First-principles data

Q: What does r²SCAN give for V2MoRuN2 in No. 5?
A: The density of states within about 0.4 eV of the Fermi level is 0.602 states/eV per atom and the highest zone-centre vibration of the computed cell is 712.6 cm⁻¹.

Q: What does r²SCAN give for BaCaMo4O8 in No. 38?
A: The density of states within about 0.4 eV of the Fermi level is 0.302 states/eV per atom.

Task: estimate the HSE06 result for Ge3TeSe8 in No. 166.
Answer: density of states within about 0.4 eV of the Fermi level 0.173 states/eV per atom

Q: What does PBEsol+SOC give for Fe3CoNi in No. 63?
A: The density of states within about 0.4 eV of the Fermi level is 1.138 states/eV per atom, the largest spin moment on one atom is 2.521 μB and the largest orbital moment on one atom, in size is 0.058 μB.

Task: estimate the PBEsol+SOC result for BaNi2Sn2O7 in No. 139 (remark: not the ground state).
Answer: density of states within about 0.4 eV of the Fermi level 0.176 states/eV per atom, largest spin moment on one atom 1.497 μB and largest orbital moment on one atom, in size 0.159 μB

Q: What does BEEF-vdW give for Fe2P-type Pt2Ge?
A: The density of states within about 0.4 eV of the Fermi level is 0.254 states/eV per atom.

Task: estimate the BLYP result for CrFe2Ir9 in No. 164.
Answer: density of states within about 0.4 eV of the Fermi level 1.113 states/eV per atom, spin polarisation near the Fermi level 17.29 % and largest spin moment on one atom 2.536 μB

Q: What does PBEsol+U give for Mg3Nd in Fm-3m (remark: doubtful: the run may have ended in a false, metastable or unconverged electronic or spin state)?
A: The density of states within about 0.4 eV of the Fermi level is 1.507 states/eV per atom, the spin polarisation near the Fermi level is 51.71 % and the largest spin moment on one atom is 3.664 μB.
Experimentally, it has an ordered moment of 1.3 μB (for Nd, 2 K, neutron diffraction).